crystal, space group, system, method, remark, result, experiment
ZrTaSiN, R3m, -, DFT-LDA, -, volume 14 Å³ per atom, -
CrRuO₃, R3c, -, GGA-PBE, not the ground state, largest spin moment on one atom 2.301 μB, -
IrPd₂NiGe₂, P4̄m2, -, GGA-PBE, -, volume 15 Å³ per atom, -
ordered Zr₀.₅Hf₀.₅O₂, C2/m, -, GGA-PBEsol, without LO-TO splitting, top optical phonon 768 cm⁻¹, -
ordered PtGe₀.₃₇₅Si₀.₆₂₅, Cm, -, r2SCAN meta-GGA, doubtful: it includes the strain energy of another functional's geometry, energy of formation -0.6 eV per atom, -
WSeTe, -, "sheet, +2.25% uniaxial strain along a shortest lattice vector, other dimensions held", DFT-LDA, doubtful, ionization potential 5.6 eV, -
Cs3AgO, P63/mmc, "-3% biaxial strain in the (10-10) plane, other dimensions held", DFT-LDA, doubtful, hole mass (harmonic mean over directions) 5.186 m_e, -
NbWSe₂Te₂, P3m1, +2.4% uniaxial strain along [1-100], rev-vdW-DF2, -, lattice constant a 3.547 Å; lattice constant c 13.35 Å; density 7.994 g/cm³; mean distance to the nearest neighbour 2.644 Å; shortest distance from Te to its first shell of neighbours 2.739 Å; longest distance from Te to its first shell of neighbours 2.812 Å, -
ScSbSe₃, Pnma, -, PET-OMat-S+D3(BJ) (machine-learned potential), -, bulk modulus 52 GPa, -
arsenous iodide (AsI₃), R3̄, -, rev-vdW-DF2, -, mean electron mass 0.46 electron masses, -
SnCdSe₂, P3m1, -, GGA-PBE, -, density 4.753 g/cm³; mean distance to the nearest neighbour 2.741 Å; lattice constant a 4.351 Å; lattice constant c 8.291 Å; mean distance from the Sn site to its 4 nearest neighbours 2.963 Å, -
Cd₅HgZn₂Se₈, P3m1, -, Stillinger-Weber (force field), without LO-TO splitting, top optical phonon 314 cm⁻¹, -
ordered In₀.₆Al₀.₄P, R3m, -1.2% biaxial strain in the (0001) plane, GFN1-xTB (tight binding), -, "energy relative to the unstrained cell 2.919 meV/atom; mean in-plane stress, positive in tension -1.595 GPa", -
MoCrSe6, Pm, -, r2SCAN meta-GGA, -, theoretical band gap 0.0 eV, -
1T-WS2, P-3m1, at 1 GPa, DFT-LDA, -, density of states within about 0.2 eV of the Fermi level 0.378 states/eV per atom; mean Fermi velocity 4.469 10⁵ m/s, -
CdAs2O6, P-31m, -, GGA-PBEsol, -, volume 11 Å³ per atom, "volume = 10.91 Å³/atom (293 K, diffraction)"